Simulation summary

- SiO2 (silicon(IV) oxide) (Imma, No. 74), +0.8% isotropic strain within the (100) plane: CHGNet 0.3.0 (machine-learned potential) (remark: without LO-TO splitting) highest phonon wavenumber at q = 0 (without LO–TO splitting) 1191 cm^-1; vs experiment: unstrained SiO2 (P42/mnm): highest zone-centre phonon 966.2 cm⁻¹ (Raman)
- C3Nb4Ta2 (Cm, No. 8): SevenNet-0 (machine-learned potential) (remark: without LO-TO splitting) highest phonon wavenumber at q = 0 (without LO–TO splitting) 618 cm^-1